Within G0W0 with the Bethe-Salpeter equation (from r²SCAN), GaOF (Pnma) is found to have a computed optical energy gap from BSE on top of G0W0 of 5.40 eV, a G0W0-BSE energy of the first direct exciton of 5.40 eV and a computed excitonic binding energy entering the optical bandgap of 0.52 eV.
scheelite-type barium molybdate (I41/a) was studied in G0W0 with the Bethe-Salpeter equation (from r²SCAN), where its computed optical energy gap from BSE on top of G0W0 equals 4.52 eV, its G0W0-BSE energy of the first direct exciton equals 4.52 eV and its computed excitonic binding energy entering the optical bandgap equals 2.08 eV. In experiments on it, the optical gap is 4.5 eV (scheelite, powder, ball-milled 5 h at 500 rpm, crystallite size 24 nm, UV-Vis absorption).
Within G0W0 with the Bethe-Salpeter equation (from r²SCAN), NaTlS3 (Cm) (remark: estimated for the indirect exciton, with the direct one at 2.21 eV) is found to have a computed optical energy gap from BSE on top of G0W0 of 2.00 eV.
Ga2Si2O7 (P21/c) was studied in G0W0 with the Bethe-Salpeter equation (from r²SCAN) (remark: estimated for the indirect exciton, with the direct one at 6.64 eV), where its computed optical energy gap from BSE on top of G0W0 equals 6.54 eV.
Li4(OH)3Br (P21/m) was studied in G0W0 with the Bethe-Salpeter equation (from r²SCAN), where its computed optical energy gap from BSE on top of G0W0 equals 6.99 eV, its G0W0-BSE energy of the first direct exciton equals 6.99 eV and its computed excitonic binding energy entering the optical bandgap equals 1.20 eV.
sodium orthosilicate (P-1) was studied in G0W0 with the Bethe-Salpeter equation (from r²SCAN), where its computed optical energy gap from BSE on top of G0W0 equals 5.74 eV, its G0W0-BSE energy of the first direct exciton equals 5.83 eV and its computed excitonic binding energy entering the optical bandgap equals 1.05 eV.
Within G0W0 with the Wannier-Mott model (from r²SCAN), MgAl2GeN4 (I-42m) (remark: with the binding by the Wannier-Mott model) is found to have a computed optical energy gap from BSE on top of G0W0 of 5.25 eV and a G0W0-BSE energy of the first direct exciton of 5.25 eV.
hafnium titanate (P21212) was studied in G0W0 with the Bethe-Salpeter equation (from r²SCAN), where its computed optical energy gap from BSE on top of G0W0 equals 3.91 eV, its G0W0-BSE energy of the first direct exciton equals 3.91 eV and its computed excitonic binding energy entering the optical bandgap equals 0.62 eV. As measured, HfTiO4 (orthorhombic, Pbcn) has an optical gap of 3.42 eV (film, annealed, indirect allowed transition, XPS Hf:Ti 0.38:0.62, optical absorption).
Rb6Si2O7 (P21/c) was studied in G0W0 with the Bethe-Salpeter equation (from r²SCAN), where its computed optical energy gap from BSE on top of G0W0 equals 5.39 eV, its G0W0-BSE energy of the first direct exciton equals 5.39 eV and its computed excitonic binding energy entering the optical bandgap equals 0.78 eV.
Within G0W0 with the Bethe-Salpeter equation (from r²SCAN), Y2ZrMoO8 (I-4) is found to have a computed optical energy gap from BSE on top of G0W0 of 3.64 eV, a G0W0-BSE energy of the first direct exciton of 3.64 eV and a computed excitonic binding energy entering the optical bandgap of 0.78 eV.
scheelite strontium tungstate was studied in G0W0 with the Bethe-Salpeter equation (from r²SCAN), where its computed optical energy gap from BSE on top of G0W0 equals 5.19 eV, its G0W0-BSE energy of the first direct exciton equals 5.19 eV and its computed excitonic binding energy entering the optical bandgap equals 1.87 eV.
calcium metagermanate wollastonite (P-1) was studied in G0W0 with the Bethe-Salpeter equation (from r²SCAN) (remark: estimated for the indirect exciton, with the direct one at 5.89 eV), where its computed optical energy gap from BSE on top of G0W0 equals 5.74 eV.
AgMg2GaS4 (I-42m) was studied in G0W0 with the Wannier-Mott model (from r²SCAN) (remark: estimated for the indirect exciton, with the direct one at 3.69 eV, and with the binding by the Wannier-Mott model), where its computed optical energy gap from BSE on top of G0W0 equals 3.60 eV.
Na8Al6Si6O25 (P23) was studied in G0W0 with the Bethe-Salpeter equation (from r²SCAN), where its computed optical energy gap from BSE on top of G0W0 equals 2.85 eV, its G0W0-BSE energy of the first direct exciton equals 2.86 eV and its computed excitonic binding energy entering the optical bandgap equals 1.07 eV.
CaB2C2 (I4/mcm) was studied in G0W0 with the Wannier-Mott model (from r²SCAN) (remark: estimated for the indirect exciton, with the direct one at 1.57 eV, and with the binding by the Wannier-Mott model), where its computed optical energy gap from BSE on top of G0W0 equals 0.98 eV.
Zn2Mo3O8 (P63mc) was studied in G0W0 with the Bethe-Salpeter equation (from r²SCAN), where its computed optical energy gap from BSE on top of G0W0 equals 1.97 eV, its G0W0-BSE energy of the first direct exciton equals 2.00 eV and its computed excitonic binding energy entering the optical bandgap equals 0.93 eV. Measurements on it find a band gap of 1.55 eV (single crystal, photoelectrochemical photocurrent spectrum).
Within G0W0 with the Wannier-Mott model (from r²SCAN), chalcopyrite LiInSe2 (I-42d) (remark: with the binding by the Wannier-Mott model) is found to have a computed optical energy gap from BSE on top of G0W0 of 3.02 eV and a G0W0-BSE energy of the first direct exciton of 3.02 eV. When LiInSe2 (orthorhombic, Pna21) is measured, the band gap is 2.86 eV (direct).
Within G0W0 with the Bethe-Salpeter equation (from r²SCAN), Hf7TiO16 (P1) is found to have a computed optical energy gap from BSE on top of G0W0 of 4.25 eV and a computed excitonic binding energy entering the optical bandgap of 1.08 eV.
Within G0W0 with the Bethe-Salpeter equation (from r²SCAN), TaNbO4 (I41) (remark: estimated for the indirect exciton, with the direct one at 1.03 eV) is found to have a computed optical energy gap from BSE on top of G0W0 of 0.80 eV.
Within G0W0 with the Bethe-Salpeter equation (from r²SCAN), NaCl-type calcium telluride (remark: estimated for the indirect exciton, with the direct one at 4.18 eV) is found to have a computed optical energy gap from BSE on top of G0W0 of 3.03 eV. Measurements on CaTe (Fm-3m) find an optical gap of 4.1 eV.
Within G0W0 with the Bethe-Salpeter equation (from r²SCAN), monoclinic indium niobate (remark: estimated for the indirect exciton, with the direct one at 4.64 eV) is found to have a computed optical energy gap from BSE on top of G0W0 of 4.49 eV.
Mg2CdSe3 (Cc) was studied in G0W0 with the Wannier-Mott model (from r²SCAN) (remark: with the binding by the Wannier-Mott model), where its computed optical energy gap from BSE on top of G0W0 equals 3.43 eV and its G0W0-BSE energy of the first direct exciton equals 3.43 eV.
Within G0W0 with the Bethe-Salpeter equation (from r²SCAN), Li4SnSe4 (Pnma) is found to have a computed optical energy gap from BSE on top of G0W0 of 3.02 eV, a G0W0-BSE energy of the first direct exciton of 3.07 eV and a computed excitonic binding energy entering the optical bandgap of 0.31 eV.
Within G0W0 with the Bethe-Salpeter equation (from r²SCAN), CaBeO2 (P3121) (remark: estimated for the indirect exciton, with the direct one at 7.43 eV) is found to have a computed optical energy gap from BSE on top of G0W0 of 7.20 eV.